Calculated properties

Mo4S7Se [Cm, no. 8], +1.5% uniaxial strain along [010]
functional: PET-MAD-S 1.6+D3(BJ) (machine-learned potential)
volume: 18 Å³ per atom

Ta [Im-3m]
functional: LAK
volume: 19 Å³ per atom
lab value: volume = 18.06 Å³/atom (diffraction)

MgIr2Si [Fm-3m, no. 225]
functional: PBEsol
volume: 13 Å³ per atom

Ag2CdSn [P3m1, no. 156], -1.5% biaxial strain in the (10-10) plane
functional: PBE
volume: 21 Å³ per atom

Ag3Cu3Sn2 [Amm2, no. 38], -0.5% uniaxial strain along [010]
functional: PBE
volume: 17 Å³ per atom

L10 TiGa [P4/mmm], -2.4% biaxial strain in the (001) plane
functional: PET-MAD-S 1.6 (machine-learned potential)
volume: 15 Å³ per atom

Cd4Te3Se [R3m, no. 160]
functional: PBEsol
volume: 26 Å³ per atom

InGaS2 [P-6m2, no. 187], at 1 GPa
functional: r²SCAN+D3(BJ)-ATM
volume: 23 Å³ per atom

HfVO4 [Cmmm, no. 65], +2.25% uniaxial strain along [001]
functional: PBE
volume: 11 Å³ per atom

4H-ZnSe
functional: PBE
volume: 24 Å³ per atom
lab value: ZnSe (F-43m): volume = 22.55 Å³/atom (diffraction)

Sr2MnFeO6 [Fm-3m, no. 225]
functional: PBE
volume: 11 Å³ per atom

GaAlSeS [P3m1, no. 156]
functional: r²SCAN+D3(BJ)
volume: 23 Å³ per atom

Mo6PtAl [Pm-3, no. 200], +1.6% biaxial strain in the (110) plane
functional: EAM (force field)
volume: 17 Å³ per atom

HfZrTi2O8 [Pmm2, no. 25], +1.2% uniaxial strain along [001]
functional: PBEsol
volume: 13 Å³ per atom

PbGe3SSe3 [R3m, no. 160]
functional: PBE
volume: 24 Å³ per atom

Cu2Se [Pn-3m, no. 224], at 3 GPa
functional: PBEsol+D3
volume: 22 Å³ per atom
lab value: Cu2Se (F-43m) at ambient pressure: volume = 16.60 Å³/atom (diffraction)